Computed values

When Li2BaTiO4 (I-42m, tetragonal) (under uniaxial strain of -0.75% in the [001] direction) is calculated with rigid-ion Morse (force field), the cell volume per atom is 13.3 Å3/atom.
We ran r²SCAN on ReRh2 (Cmcm, orthorhombic) (+2% isotropic strain within the (010) plane) and found that its cell volume per atom is 14.2 Å3/atom.
We ran r²SCAN on GeBiF5 (C2/c, monoclinic) and found that its theoretical band-gap energy is 3.52 eV.
Measurements on Ba2OTe (P4/nmm) find a volume of 31.49 Å³/atom (200 K, diffraction). When Ba2OTe (P4/nmm, tetragonal) is calculated with r²SCAN, the cell volume per atom is 32.3 Å3/atom.
Measurements on unstrained In2O3 (cubic bixbyite, Ia-3) find a highest zone-centre phonon of 636.2 cm⁻¹ (single crystal, 10 K, Raman spectroscopy). We ran r²SCAN+D4 on In2O3 (Pbcn) (+0.75% uniaxial strain along [010]) (remark: without LO-TO splitting) and found that its top zone-centre optical mode is 622 cm⁻¹.
We ran LAK on Rb2NaCaF6 (Fm-3m, cubic) (remark: doubtful: the average over energy may be far from the value at the Fermi level itself, and can even change the other way) and found that its density of states N(E) averaged over approximately E_F ± 0.2 eV is 1.999 states/eV per atom.
When Ir2Al2Ge (P-3m1, trigonal) is calculated with RPA@PBEsol (remark: doubtful: it includes the strain energy of another functional's geometry), the formation enthalpy is -0.58 eV atom⁻¹.
We ran PBEsol on RhAuAg4 (Pmmm) and found that its cell volume per atom is 16.2 Å3/atom.
We ran SCAN on Fe2AlSi (P4/mmm, tetragonal) (-2.4% isotropic strain within the (100) plane) and found that its density of states N(E) averaged over approximately E_F ± 0.2 eV is 0.718 states/eV per atom, its avg. Fermi velocity v_F is 3.068 10⁵ m/s, its energy relative to the unstrained structure is 23.34 meV/atom and its avg. in-plane stress (+ = tension) is -14.99 GPa.
In experiments on unstrained MnPd (CuAuI type, P4/mmm), the ordered moment is 4.4 μB (for Mn, 298 K, neutron diffraction). When B2 MnPd (Pm-3m) (+1.2% biaxial strain in the (001) plane) is calculated with SCAN (remark: not the ground state), the density of states N(E) averaged over approximately E_F ± 0.2 eV is 0.394 states/eV per atom, the spin polarization near the Fermi level is -33.93 % and the largest local magnetic moment (spin contribution) is 4.144 μB.
We ran HSE06 on MgCo2Al3 (P4/mmm, tetragonal) (at the lattice parameters of MgRu2Al3) and found that its magnetic moment is 0.31 μB per atom.
We ran r²SCAN on HgHfPd (P4/nmm) (remark: without LO-TO splitting) and found that its top zone-centre optical mode is 170 cm⁻¹.
We ran PBEsol on Cs4Sn4BrCl11 (Pm, monoclinic) (remark: doubtful) and found that its hole effective mass (harmonic mean over directions) is 3.067 m_e.
When Mg3PtAl3Ge2 (P-62m, hexagonal) is calculated with PBEsol, the cell volume per atom is 17.5 Å3/atom.
We ran r²SCAN on Ca2WO5 (C2/c) and found that its transverse elastic wave velocity in the polycrystal is 3.397 km/s and its Debye temperature from elastic wave velocities is 476.6 K.
We ran HSE06 on CaAg4P2 (Cmmm, orthorhombic) (-1.6% isotropic strain within the (001) plane) and found that its density of states N(E) averaged over approximately E_F ± 0.2 eV is 0.180 states/eV per atom, its energy relative to the unstrained structure is 4.426 meV/atom and its avg. in-plane stress (+ = tension) is -2.588 GPa.